DFT results

## HfSn₃Se₄S₄ in No. 8, 2 + 2 superlattice
optB88-vdW results
calculated band gap E_g: 0.00 eV

## SnGe₃TeSe₂S in No. 6, 2 + 2 superlattice
LDA results
calculated band gap E_g: 0.33 eV

## Ag₅CuIn₂ in No. 25
LDA results
calculated band gap E_g: 0.00 eV

## Nb₂Re in No. 69
r2SCAN results
calculated band gap E_g: 0.00 eV

## Hf₂SiGeO₈ in No. 82
HSE06@PBE results
calculated band gap E_g: 6.57 eV

## Li₆O₂BrCl in No. 123, 1 + 1 superlattice
HSE06@PBE results
calculated band gap E_g: 6.22 eV

## ZrSiN₂O in No. 9
r2SCAN0 results
calculated band gap E_g: 5.73 eV

## Ga3PAs2 in I-4m2
HSE06@PBE results
calculated band gap E_g: 1.33 eV

## PbGePAs in No. 8
r2SCAN+SOC results
calculated band gap E_g: 0.00 eV

## AlGaN2 in P-6m2, 3 + 3 superlattice
HSE06@PBE results
calculated band gap E_g: 2.94 eV

## Pd₂Cu₂InSnBi₂ in No. 156, 1 + 1 superlattice
PBEsol results
calculated band gap E_g: 0.00 eV

## vacancy-ordered double perovskite cesium hexachlorostannate(IV) in No. 225
HSE06@PBE results
calculated band gap E_g: 4.03 eV
measured: optical gap 4.89 eV (powder, diffuse reflectance)

## Mn2SbAs in P-6m2, 3 + 3 superlattice
PBEsol results
calculated band gap E_g: 0.00 eV

## Bi₂FeRuO₆ in No. 146, 1 + 1 superlattice
HSE06 results
remark: doubtful
calculated band gap E_g: 0.00 eV

## AlGaP2O8 in C2, 1 + 1 superlattice
LDA results
calculated band gap E_g: 4.99 eV

## PdIr in P-6m2, 3 + 3 superlattice
PBE results
calculated band gap E_g: 0.00 eV